First-principles data

We ran HSE06 on ScPd<sub>2</sub>Zn<sub>3</sub> [P6/mmm] and found that its volume is 16 Å^3/atom.

We ran PBEsol on Ge<sub>5</sub>Sn<sub>3</sub> [P-4m2] (remark: without LO-TO splitting) and found that its maximum zone-center phonon frequency (no LO-TO splitting) is 253 cm-1.

We ran r²SCAN on hexagonal ZnTe [P6<sub>3</sub>mc] (-1.2% biaxial strain in the (10-10) plane) and found that its energy difference ΔE with respect to the unstrained lattice is 2.517 meV/atom and its direction-averaged in-plane stress σ<sub>ip</sub> (positive for tension) is -1.189 GPa.

We ran PBEsol on Ru<sub>2</sub>PdSi<sub>2</sub> [P4/mbm] and found that its volume is 13 Å^3/atom.

When CsRbAu2Br2F4 [Cm] (on the lattice of CsRbAu2Cl2F4) is calculated with HSEsol, the theoretical band gap E<sub>g</sub> is 2.1 eV.

When Ti<sub>6</sub>Al<sub>3</sub>C<sub>2</sub>N [Cm] is calculated with BLYP (remark: doubtful: it includes the strain energy of another functional's geometry), the enthalpy of formation is -0.9 eV per atom.

When Ba2CoO3 [Immm] is calculated with PBEsol+SOC, the DOS within ~0.2 eV of E<sub>F</sub> is 0.768 states/eV per atom and the maximum absolute local orbital moment is 0.187 μB.

As measured, unstrained GeO2 (P3121) has a highest zone-centre phonon of 960 cm⁻¹ (Raman). When hexagonal GeO<sub>2</sub> (+1.5% biaxial strain in the (0001) plane) is calculated with PET-OMAD-S (machine-learned potential) (remark: without LO-TO splitting), the maximum zone-center phonon frequency (no LO-TO splitting) is 901 cm-1.

We ran HSE06+D3(BJ) on HfSn<sub>3</sub>S<sub>3</sub>Se<sub>5</sub> [P3m1] and found that its theoretical band gap E<sub>g</sub> is 1.1 eV.

When InGaBi2S2 [Cm] (+2.25% shear strain between [001] and [010]) is calculated with rVV10 (remark: without LO-TO splitting), the maximum zone-center phonon frequency (no LO-TO splitting) is 260 cm-1.

When LaRh2GaGe [I4mm] is calculated with PET-OMAD-S (machine-learned potential), the B<sub>0</sub> is 111 GPa.

When MgZrIrIn [F-43m] is calculated with HSE06, the elastic modulus C<sub>44</sub> is 102.1 GPa and the Voigt-Reuss-Hill Poisson ratio ν<sub>VRH</sub> is 0.321.

When LaRhGe [I4<sub>1</sub>md] is calculated with r²SCAN, the DOS within ~0.2 eV of E<sub>F</sub> is 0.535 states/eV per atom, the ħω_p (directional average) is 2.280 eV, the bare in-plane plasma frequency ω<sub>p</sub>,ab is 2.232 eV, the Drude plasma energy ħω_p along the c axis is 2.373 eV, the mean ρ<sub>0</sub> × λ over crystal directions is 29.28 10⁻¹⁶ Ω m² and the bulk resistivity × MFP, basal plane is 26.45 10⁻¹⁶ Ω m².

When YScNb<sub>2</sub>O<sub>8</sub> [I-4] is calculated with PBEsol, the ε<sub>∞</sub> (isotropic average) is 5.297, the polarization-averaged long-wavelength refractive index is 2.301 and the Δn (n<sub>e</sub> − n<sub>o</sub>) is -0.091.

When Cs<sub>4</sub>Mg<sub>2</sub>SnSi [Amm2] is calculated with PBEsol, the harmonic average of the effective mass of holes over crystal directions is 0.646 m₀, the Voigt–Reuss–Hill shear modulus is 5.39 GPa, the Hill-averaged Young's modulus is 14.11 GPa, the Voigt-Reuss-Hill Poisson ratio ν<sub>VRH</sub> is 0.308 and the longitudinal acoustic velocity (polycrystalline average) is 2.348 km/s.

When full-Heusler MnCo<sub>2</sub>Si (-0.5% biaxial strain in the (001) plane) is calculated with r²SCAN, the mass density is 7.699 g/cc, the average nearest-neighbor distance ⟨d<sub>NN</sub>⟩ is 2.414 angstrom, the minimum distance from Mn to its nearest neighbors is 2.414 angstrom, the distance from Mn to its farthest first-shell neighbor is 2.414 angstrom and the ε<sub>⊥</sub> (normal to the (001) plane) is 0.537 %.

When AgRhSe<sub>2</sub> [R3m] is calculated with HSE06, the theoretical band gap E<sub>g</sub> is 0.7 eV.

When ScIn<sub>2</sub>AlN<sub>4</sub> [R-3m] (+3.6% biaxial strain in the (0001) plane) is calculated with OFR2, the energy difference ΔE with respect to the unstrained lattice is 38.38 meV/atom and the direction-averaged in-plane stress σ<sub>ip</sub> (positive for tension) is 14.52 GPa.

We ran r²SCAN on Hf<sub>3</sub>ZrC [Pm-3m] and found that its volume is 19 Å^3/atom.

When CaLa2TiO6 [R3] is calculated with PBEsol, the Voigt–Reuss–Hill shear modulus is 55.41 GPa, the Hill-averaged Young's modulus is 142.6 GPa, the elastic modulus C<sub>11</sub> is 248.5 GPa, the elastic modulus C<sub>12</sub> is 117.2 GPa and the elastic modulus C<sub>13</sub> is 75.05 GPa.

We ran PBEsol on LiN<sub>3</sub> [R-3m] and found that its low-frequency dielectric constant is 9.

As measured, Ag3PS4 (Pmn21) has a volume of 21.32 Å³/atom (diffraction). When Ag<sub>3</sub>PS<sub>4</sub> [P-43m] is calculated with PBEsol, the volume is 21 Å^3/atom.

When AlCoCuNi [Pmmm] is calculated with r²SCAN, the volume is 11 Å^3/atom.

We ran PBEsol on Ca<sub>2</sub>AuAg [Fm-3m] and found that its intrinsic resistivity at 300 K is 11 μΩ cm.